Simulation summary

According to PBE+D3(BJ), rhombohedral Al2 As1 P1 (R3m) (+2.4% biaxial strain in the (0001) plane) has a volume of 22.3 Å³ per atom.
At the MACE-MPA-0 (machine-learned potential) level, In4GaN5 (R-3m) shows a volume of 12.3 Å³ per atom.
At the MACE-MPA-0+D3(BJ) (machine-learned potential) level, monoclinic Ge1 O8 Si3 (C2) (+2% biaxial strain in the (001) plane) shows a volume of 14.8 Å³ per atom.
According to Buckingham (force field), TiO2 (Fd-3m) (-0.8% uniaxial strain along [001]) has a volume of 25.5 Å³ per atom. In the lab, unstrained TiO2 (P42/mnm) shows a volume of 10.39 Å³/atom (diffraction).
According to MACE-MPA-0 (machine-learned potential), trigonal Cr1 Mo2 N6 Ta3 (P3m1) (+1% biaxial strain in the (0001) plane) has a volume of 10.4 Å³ per atom.
According to PBEsol, rhombohedral Cl1 Li4 P1 (R-3m) has a volume of 17.8 Å³ per atom.
According to CHGNet 0.3.0 (machine-learned potential), monoclinic Hf2 O8 Si1 Zr1 (P2) has a volume of 11.3 Å³ per atom.
At the PET-MAD-S 1.6 (machine-learned potential) level, GeSi7 (Cm) (at 1.5 GPa) shows a volume of 20.1 Å³ per atom.
According to r2SCAN, cubic Ca4 Cl5 F3 (P-43m) has a volume of 21.1 Å³ per atom.
According to PBE, D1a MoNi4 has a volume of 11.7 Å³ per atom. In experiments on it, the volume is 11.66 Å³/atom (diffraction).
At the MEAM (force field) level, orthorhombic Fe1 Mn1 Ni2 (Pmmm) (-1.5% biaxial strain in the (010) plane) shows a volume of 11.4 Å³ per atom.
At the GFN1-xTB (tight binding) level, monoclinic As2 Ga5 P2 Sb1 (Cm) (-4.5% biaxial strain in the (001) plane) shows a volume of 23.0 Å³ per atom.